DFT results

Formula	Space group	Functional	Result	experiment
CsYZnF6	Imma	r2SCAN	average volume per atom 19 A^3/atom	-
orthorhombic ScVBO$_4$	No. 62	r2SCAN	calculated bandgap energy 1.2 eV	-
Na2NiTcO4	P2/c	r2SCAN+U	max. atomic moment 1.68 μ_B; J$_s$ 0.00 T; FM stabilisation energy against the most favourable competing order -30 meV per magnetic atom	-
CsAuCl2	P63/mmc	HSEsol	magnetic moment per atom 0.0 μ_B/atom	-
rhombohedral LuOCl	No. 166	r2SCAN+rVV10	average volume per atom 18 A^3/atom	-
ilmenite-type ZnSiO3	R-3	G0W0 from r2SCAN	minimum direct G0W0 band gap (r2SCAN starting point) 7.11 eV; G₀W₀/r²SCAN gap difference E$_g$(direct) − E$_g$(fundamental) 0.21 eV	-
orthorhombic CuCdO$_2$	No. 51	r2SCAN	crystal density 7.39 g cm⁻³; energy above the convex hull of competing phases 57 meV/atom; cohesive energy (E$_{coh}$) 3.61 eV atom⁻¹	-
orthorhombic LiLa$_4$AuO$_8$	No. 65	HSE06	calculated smallest valence-to-conduction band separation at the same k-point 3.37 eV	-
trigonal Cs$_4$Fe$_2$O$_5$	No. 150	r2SCAN+rVV10	calculated smallest valence-to-conduction band separation at the same k-point 2.30 eV	-
tetragonal Mn$_2$As	No. 129	PBE	average volume per atom 14 A^3/atom	volume 14.86 Å³/atom (diffraction)
LiPd2Pb	Fm-3m	r2SCAN	crystal density 10.66 g cm⁻³; energy above the convex hull of competing phases 7 meV/atom; cohesive energy (E$_{coh}$) 3.58 eV atom⁻¹; density of states at the Fermi level 0.40 per eV per atom	-
tetragonal Sr$_2$Co$_2$O$_5$	No. 125	r2SCAN+U	magnetic moment per atom 0.0 μ_B/atom	-
Ca3EuN2I2	Pm	r2SCAN	magnetic moment per atom 0.9 μ_B/atom	-
rhombohedral As$_3$NS$_3$	No. 160	r2SCAN+D4	crystal density 3.41 g cm⁻³; energy above the convex hull of competing phases 260 meV/atom	-
tetragonal LiAlSnSe$_4$	No. 82	HSE06	calculated bandgap energy 2.8 eV	-
hexagonal GdPtIn	No. 189	r2SCAN	magnetic moment per atom 2.5 μ_B/atom	-
monoclinic Mn$_2$Hf$_3$Ta$_2$O$_{13}$	No. 8	PBE	max. atomic moment 3.94 μ_B; J$_s$ 0.00 T; FM stabilisation energy against the most favourable competing order -49 meV per magnetic atom	-
monoclinic Fe(OH)$_3$	No. 9	r2SCAN	calculated bandgap energy 1.9 eV	-
tetragonal Hf$_2$AgAuIn$_2$	No. 115	r2SCAN	magnetic moment per atom 0.0 μ_B/atom	-
cubic K$_2$MnIrO$_6$	No. 225	r2SCAN+U	ΔH$_f$ -1.4 eV atom⁻¹	-
monoclinic CsTlCl$_3$	No. 14	r2SCAN+rVV10	magnetic moment per atom 0.0 μ_B/atom	-
tetragonal Li$_2$ZnSiSe$_4$	No. 82	HSE06	magnetic moment per atom 0.0 μ_B/atom	-
Y(OH)Se·2H2O	Amm2	r2SCAN+rVV10	calculated smallest valence-to-conduction band separation at the same k-point 3.17 eV	-
orthorhombic CeRhSi	No. 62	r2SCAN	max. atomic moment 0.75 μ_B	-